Calculated properties

bcc metallic silver was studied in PW91, where its mean Fermi velocity equals 13.82 10⁵ m/s.

δ3-molybdenum mononitride (under biaxial strain of -1% in the (0001) plane) was studied in PET-OMAD-S (machine-learned potential), where its volume equals 10 Å³/atom. Measurements on unstrained MoN (P63mc) find a volume of 10.01 Å³/atom (diffraction).

SbScSe2Te (R3m) was studied in DFT (r2SCAN), where its hole mass (harmonic mean over directions) equals 0.470 m_e.

B3InN2P2 (Pmm2) was studied in DFT (LDA), where its theoretical band gap equals 0.5 eV.

Within DFT-PBEsol, HfSi3CGe3 (Pmm2) is found to have a volume of 19 Å³/atom.

cubic zirconium(III) nitride (under biaxial strain of +1.2% in the (001) plane) was studied in PET-MAD-S 1.6 (machine-learned potential), where its volume equals 12 Å³/atom. In experiments on unstrained ZrN (Fm-3m), the volume is 11.99 Å³/atom (diffraction).

CuHgZnO3 (Cm) (at 8 GPa) was studied in RPBE, where its density of states within about 0.2 eV of the Fermi level equals 0.283 states/eV per atom.

Within PET-OMAD-S+D3(BJ) (machine-learned potential), AlBNSb (P-6m2) (remark: doubtful: it relaxed to a cell whose proportions differ from the given one's by over 8%) is found to have a volume of 18 Å³/atom.

Within DFT (LDA), thiospinel CuS4Ti2 (Fd-3m) (remark: doubtful) is found to have a density of states within about 0.4 eV of the Fermi level of 0.447 states/eV per atom.

CoNi3Si8 (Pmmm) (shear strain of +2.25% between the [001] and [100] directions) was studied in RPBE (remark: doubtful), where its density of states within about 0.4 eV of the Fermi level equals 0.227 states/eV per atom.

ordered Ba0.5Sr0.5VO3 (P4/mmm) was studied in DFT (LDA), where its density of states at the Fermi level equals 0.342 states/eV per atom.

Within DFT-PBE, YSc2InN4 (I-4m2) (-1% biaxial strain in the (001) plane) (remark: doubtful) is found to have a mean electronic relative permittivity of 10.56 and a long-wavelength refractive index (mean over directions) of 3.249.

Within SevenNet-0 (machine-learned potential), AlGaZnO4 (Imma) is found to have a volume of 10 Å³/atom.

Within DFT-PBE, ordered W0.25Mo0.75N (P2/m) is found to have a volume of 10 Å³/atom.

orthorhombic silicon(IV) sulfide (under biaxial strain of +2.4% in the (001) plane) was studied in PBE+D3(BJ), where its theoretical smallest direct gap equals 3.044 eV.

Within TPSS, Au3Fe3O8 (R32) is found to have a magnetic moment of 0.6 μB/atom.

Within DFT-PBE, PtRuNi2Si4 (Pm) is found to have a lattice constant a of 5.452 Å, a lattice constant b of 3.190 Å, a lattice constant c of 6.179 Å, a density of 8.126 g/cm³, a mean distance to the nearest neighbour of 2.361 Å and a β of the conventional cell of 90.45 °.

Within DFT-PBE, KNaMg2As2 (P4mm) is found to have an electron effective mass of 0.12 m_e.

Within DFT-PBEsol, ordered In0.5Sc0.5N (P3m1) is found to have an electron effective mass of 0.20 m_e.

Within DFT (r2SCAN), FeCo2Ga (Cmmm) (+3% biaxial strain in the (001) plane) is found to have a theoretical band gap of 0.0 eV. In experiments on unstrained FeCo2Ga (Fm-3m), the band gap is 0 eV (metallic, no gap).

VMn2Hf (Fm-3m) was studied in BLYP (remark: doubtful), where its density of states within about 0.2 eV of the Fermi level equals 0.709 states/eV per atom, its mean Fermi velocity equals 3.821 10⁵ m/s, its spin polarisation near the Fermi level equals -42.67 % and its largest spin moment on one atom equals 0.689 μB.

CoNi2Si6 (Immm) (under biaxial strain of -0.5% in the (001) plane) was studied in DFT (r2SCAN), where its density of states within about 0.2 eV of the Fermi level equals 0.118 states/eV per atom.

Within DFT-PBEsol, InGaAl2Se6 (R3) is found to have a volume of 22 Å³/atom.

Within DFT-PBE, ferroelectric LiTaO3 (R3c) (-2.4% biaxial strain in the (0001) plane) is found to have a volume of 10 Å³/atom. Experiment gives unstrained LiTaO3 (R3c) a volume of 10.56 Å³/atom (diffraction).

Within DFT (LDA), In2SeS (P-6m2) (remark: doubtful: the gap is so narrow that the bands may be inverted) is found to have an electron effective mass of 0.06 m_e.

ScB5N6 (P3m1) was studied in r2SCAN+D3(BJ), where its theoretical band gap equals 0.0 eV.

Al2Co3Mn3N2 (Pmmm) was studied in DFT-PBEsol, where its magnetic moment equals 0.1 μB/atom.

BiPb2TaO6 (Fm-3m) was studied in DFT-PBEsol, where its density equals 9.731 g/cm³, its mean distance to the nearest neighbour equals 2.211 Å, its lattice constant a equals 8.502 Å and its mean distance from the Bi site to its 6 nearest neighbours equals 2.277 Å.

Within SevenNet-0 (machine-learned potential), ordered Ge0.5Si2Sn0.5C2 (P3m1) (under biaxial strain of -0.8% in the (11-20) plane) is found to have an energy relative to the unstrained cell of 1.453 meV/atom and a mean in-plane stress, positive in tension of -2.176 GPa.

Ba2O6RuTa (P4/mmm) was studied in DFT (r2SCAN) (remark: doubtful: it includes the strain energy of another functional's geometry), where its formation energy equals -2.7 eV/atom.

Within hybrid DFT (HSE06), an isolated sheet of GeSb2Se2Te2 (+2.25% uniaxial strain along the shortest lattice vector) (remark: doubtful: the step to a band edge, which was taken from another method's bands, may not hold here) is found to have an ionization potential of 5.9 eV.

Pd4GeSi3 (Pm) (+1.2% biaxial strain in the (001) plane) was studied in LAK, where its density of states within about 0.2 eV of the Fermi level equals 0.220 states/eV per atom.